{"compound": "tetragonal Na2InGaTe4", "space_group": "I-42m", "method": "GGA-PBEsol", "remark": "without LO-TO splitting", "ω_max(Γ) [1/cm]": 219}
{"compound": "monoclinic TiSn2S5Se", "space_group": "Cm", "method": "PET-OMat-S+D3(BJ) (machine-learned potential)", "remark": "without LO-TO splitting", "ω_max(Γ) [1/cm]": 342}
{"compound": "trigonal InSbS3", "space_group": "P3m1", "method": "rVV10", "remark": "without LO-TO splitting", "ω_max(Γ) [1/cm]": 274}
{"compound": "hexagonal SrFe2O6", "space_group": "P6_3/mcm", "method": "N12", "remark": "not the ground state; without LO-TO splitting", "ω_max(Γ) [1/cm]": 672}
{"compound": "TaRh", "space_group": "P4/mmm", "method": "BEEF-vdW", "remark": "without LO-TO splitting", "ω_max(Γ) [1/cm]": 194}
{"compound": "VNi2Al", "space_group": "P4/mmm", "system": "-2% biaxial strain in the (001) plane", "method": "GGA-PBEsol", "remark": "without LO-TO splitting", "ω_max(Γ) [1/cm]": 338}
{"compound": "rock-salt RbF", "system": "-2% uniaxial strain along [110]", "measured": "unstrained RbF (Fm-3m): highest zone-centre phonon 156 cm⁻¹ (far-infrared reflection)", "method": "GGA-PBEsol", "remark": "without LO-TO splitting", "ω_max(Γ) [1/cm]": 155}
{"compound": "trigonal BaRhAsO6", "space_group": "P-31c", "method": "MACE-MPA-0 (machine-learned potential)", "remark": "without LO-TO splitting", "ω_max(Γ) [1/cm]": 630}